Calculated properties

Crystal & Space group & System & Theory & Remark & Result & lab value \\
\hline
BeLiBO$_3$(010) slab & P$\bar{1}$, #2 & 11.9 Å film & GGA-PBEsol & - & ionization potential 6.1 eV & - \\
Al$_4$Cu$_{15}$ & P4/mmm, #123 & Li-for-Cu substitution (site 5 of 6), 6.67% Li & r²SCAN & - & density of states within about 0.4 eV of the Fermi level 0.293 states/eV per atom & - \\
MgSiO$_3$(100) slab & C2/m, #12 & 18.5 Å film & HSE06@PBE & - & electron affinity 2.7 eV & - \\
InAl$_5$P$_6$ & Cm, #8 & - & GGA-PBEsol & - & volume 21 Å³/atom & - \\
NbSSe & - & Bi-for-Nb substitution in a sheet, 25% Bi & GFN1-xTB (tight binding) & - & density of states within about 0.4 eV of the Fermi level 0.763 states/eV per atom & - \\
In$_2$MgS$_4$ & I4$_1$/amd, #141 & - & GGA-PBEsol & - & theoretical widest gap near the Fermi level 1.729 eV; theoretical gap between filled and empty levels 1.729 eV & - \\
In$_2$CTe & R3m, #160 & - & PET-OMat-S (machine-learned potential) & - & shear modulus (Hill average) 16.82 GPa; Young's modulus (Hill average) 44.78 GPa; elastic constant C11 96.86 GPa; elastic constant C12 28.95 GPa; elastic constant C13 19.35 GPa; elastic constant C33 74.32 GPa & - \\
L12 Ni$_3$Pt(111) slab & - & 8.4 Å film & GGA-PBE & - & magnetic moment 0.7 μB/atom & - \\
ZrHf$_2$Se$_3$S$_3$ & - & two-dimensional crystal & WC & doubtful: it includes the strain energy of another functional's geometry & energy of mixing from Hf2ZrSe6 and Hf2ZrS6 as such sheets -0.698 meV/atom & - \\
cubic Laves phase Ir$_2$Y & - & Cu-for-Ir substitution, 1 in 16 & PET-MAD-S 1.6 (machine-learned potential) & - & substitution energy 0.5 eV & - \\
rhombohedral MoS$_2$ & - & - & DFT-LDA & - & hole mass (harmonic mean over directions) 0.675 m_e & MoS2 (2H, P63/mmc): hole mass = 0.8 m_e (in the basal plane, 20 K, ARPES) \\
C & - & sheet & GGA-PBE & - & lattice constant a 2.468 Å; mean distance to the nearest neighbour 1.425 Å; height between the outermost atoms 0.000 Å; mean distance from C to its 3 nearest neighbours 1.425 Å & - \\